CsSCN [Pnma]
functional: rVV10
unit-cell edge length a: 7.936 Å
cell length b: 6.193 Å
c: 8.286 Å
expt.: a = 7.978, b = 6.332, c = 8.332 Å (diffraction, on the paper's own axes)

CrB-type ZrPt
functional: PBE
unit-cell edge length a: 3.446 Å
cell length b: 10.419 Å
c: 4.315 Å

In1 Na1 Se2 [R$\bar{3}$m, rhombohedral]
functional: vdW-DF3-opt2
unit-cell edge length a: 3.999 Å
c: 20.861 Å
expt.: a = 3.972, c = 20.89 Å (powder, X-ray diffraction)

Eu1 K1 S4 Si1 [P2$_1$, monoclinic]
functional: r2SCAN+D4
unit-cell edge length a: 6.533 Å
cell length b: 6.670 Å
c: 8.507 Å
angle β between lattice vectors a and c: 107.56 °

C14 NbFe$_2$
functional: revTPSS
unit-cell edge length a: 4.742 Å
c: 7.829 Å
expt.: a = 4.831, c = 7.882 Å (C14, 298 K)

U3Si [I4/mcm]
functional: PBEsol
unit-cell edge length a: 5.908 Å
c: 8.428 Å
expt.: a = 6.02, c = 8.68 Å (tetragonal face-centered)

Pt
functional: r2SCAN+D3
unit-cell edge length a: 3.922 Å
expt.: a = 3.931 Å (fcc, 293 K)

rocksalt NaBr
functional: revPBE+D3
unit-cell edge length a: 5.893 Å
expt.: a = 5.973 Å (rock salt)

alpha-Ta$_5$Si$_3$
functional: vdW-DF3-opt2
unit-cell edge length a: 6.529 Å
c: 11.869 Å
expt.: a = 6.503, c = 11.849 Å (tetragonal, second form)

h-HoMnO$_3$
functional: PBE0
unit-cell edge length a: 6.097 Å
c: 11.366 Å
expt.: a = 6.141, c = 11.434 Å (X-ray diffraction)

tetragonal SrC2 [I4/mmm]
functional: r2SCAN0
unit-cell edge length a: 4.096 Å
c: 6.792 Å
expt.: a = 4.11, c = 6.68 Å (tetragonal)

half-Heusler TiNiSn [F$\bar{4}$3m, cubic]
functional: r2SCAN0
unit-cell edge length a: 5.859 Å
expt.: a = 5.935 Å (X-ray powder diffraction)

Ge1 Te4 Zr1 [Cmc2$_1$, orthorhombic]
functional: r2SCAN
unit-cell edge length a: 4.028 Å
cell length b: 16.781 Å
expt.: a = 3.979, b = 15.93, c = 10.996 Å (150 K, diffraction, on the paper's own axes)

naquite (FeSi)
functional: LAK
unit-cell edge length a: 4.507 Å
expt.: a = 4.517 Å (B20)

1T-HfTe$_2$
functional: AM05
unit-cell edge length a: 3.877 Å
c: 6.884 Å
expt.: a = 3.951, c = 6.659 Å (CdI2 type)

Mg3 N4 Si1 Sr1 [I4$_1$/a, tetragonal]
functional: optB86b-vdW
unit-cell edge length a: 11.555 Å
c: 13.564 Å
expt.: a = 11.495, c = 13.512 Å (293 K, diffraction)

C40 VSi2 [P6422]
functional: LDA
unit-cell edge length a: 4.492 Å
c: 6.274 Å
expt.: a = 4.58, c = 6.37 Å (C40)

double perovskite Ca$_2$InNbO$_6$
functional: RPBE
unit-cell edge length a: 5.615 Å
cell length b: 5.816 Å
c: 9.842 Å
angle β between lattice vectors a and c: 124.86 °

O4 Si1 Zn2 [R$\bar{3}$, rhombohedral]
functional: RPBE
unit-cell edge length a: 14.272 Å
c: 9.506 Å
expt.: a = 13.96, c = 9.34 Å (willemite)

Co2FeSi [Fm-3m]
functional: PBE
unit-cell edge length a: 5.625 Å
expt.: a = 5.636 Å

O4 Os1 [C2/c, monoclinic]
functional: rVV10
unit-cell edge length a: 9.259 Å
cell length b: 4.409 Å
c: 8.436 Å
angle β between lattice vectors a and c: 116.56 °

ferroelectric LiNbO3 [R3c]
functional: AM05
unit-cell edge length a: 5.152 Å
c: 13.869 Å
expt.: a = 5.148, c = 13.863 Å (hexagonal axes)

Ga1 Hf1 Ni2 [Fm$\bar{3}$m, cubic]
functional: revTPSS
unit-cell edge length a: 5.993 Å
expt.: a = 6.045 Å (diffraction)

B2 Nd3 Ni13 [P6/mmm, hexagonal]
functional: B3LYP
unit-cell edge length a: 5.060 Å
c: 11.142 Å
expt.: a = 5.023 Å (298 K)